VLiI2F (P2/m) by hybrid DFT (HSE06) -> calculated band gap 2.9 eV
ZrHfGeSiO8 (#2) by DFT-LDA -> calculated band gap 1.4 eV
PtSnS2Se2 (#6), pressurized to 2 GPa by PBE+D3(BJ) -> calculated band gap 0.0 eV
GeWO5 (#107) by GLLB-SC -> calculated band gap 3.6 eV
cuprite (copper(I) oxide) by DFT-LDA -> calculated band gap 0.7 eV [observed: band gap = 2.17 eV (cuprite)]
In3Sc2YN6 (#8) by B3LYP -> calculated band gap 2.9 eV
PZT 50/50 (#25), +0.5% equibiaxial strain in (001) by DFT-LDA -> calculated band gap 2.2 eV
rock-salt SrSe (Fm-3m) by GW (G0W0@PBE) -> calculated band gap 3.6 eV [observed: band gap = 3.81 eV (NaCl structure, 2 K, indirect, X-Gamma)]
TaBiBa2O6 (#25), keeping the Pb2BiTaO6 lattice by rev-vdW-DF2 -> calculated band gap 1.7 eV [observed: TaBiBa2O6 (R-3): band gap = 3.2 eV (film, 40 nm, optical absorption)]
SnCd2Se2Te (#156), pressurized to 6 GPa by DFT (PBE) -> calculated band gap 0.0 eV
TiSi2O6 (#21), keeping the SnSi2O6 lattice by WC -> calculated band gap 4.0 eV
zinc silicate (#139) by HSE06@PBE -> calculated band gap 3.0 eV [observed: Zn2SiO4 (willemite, R-3): band gap = 5.4 eV]